Task: estimate the PBEsol result for the Hf$_\text{Ti}$ defect (site 3 of 3) in Ti$_{3}$VSi$_{4}$ (Pmmm) (1 out of 12).
Answer: DOS within ~0.4 eV of E$_{F}$ 0.639 states/eV per atom

Q: What does PBEsol give for a (001) film of Mg2Zn (about 10 Å thick ({0001} on the underlying hexagonal axes))?
A: The DOS within ~0.2 eV of E$_{F}$ is 0.345 states/eV per atom.

Task: estimate the PBE result for the (110) surface of NaFeF3 (Cmcm) (12.1 Å film).
Answer: total magnetic moment per atom 0.80 μ_B/atom

Task: estimate the LDA result for the (111) surface of LuGa3 (Pm-3m) (9.6 Å film) (remark: doubtful: it includes the strain energy of another functional's geometry).
Answer: specific surface energy 1.25 J m-2

Task: estimate the r²SCAN result for rock-salt TiC (Fm$\bar{3}$m).
Answer: DOS within ~0.4 eV of E$_{F}$ 0.138 states/eV per atom

In the lab, Li (Fm-3m) shows a volume of 21.35 Å³/atom (diffraction).
Q: What does LDA give for face-centered cubic Li?
A: The mean atomic volume is 19.1 Å³ per atom.

Task: estimate the PBEsol result for ZnPtSi$_{2}$ (P$\bar{3}$m1).
Answer: theoretical energy gap 0.00 eV

Q: What does r²SCAN give for In3GaN2As2 (P-4m2)?
A: The DOS within ~0.4 eV of E$_{F}$ is 0.122 states/eV per atom.

Task: estimate the MACE-MPA-0 (machine-learned potential) result for Ti$_{2}$As$_{2}$O (Cmcm).
Answer: mean atomic volume 24.0 Å³ per atom

Q: What does rVV10 give for a (010) slab of VTiS$_{2}$ (thickness ≈ 12 Å, indices referred to the ordered cell, Hf substituted for the outermost Ti)?
A: The DOS within ~0.2 eV of E$_{F}$ is 0.668 states/eV per atom.

Task: estimate the r²SCANh result for YSc5N6 (P2/m).
Answer: theoretical maximum gap around the Fermi energy 0.894 eV and theoretical gap between the highest occupied and lowest unoccupied levels 0.894 eV

Task: estimate the PBEsol result for a CuAl(11$\bar{2}$0) slab (P$\bar{6}$m2) (7.0 Å thick).
Answer: work function φ 4.20 eV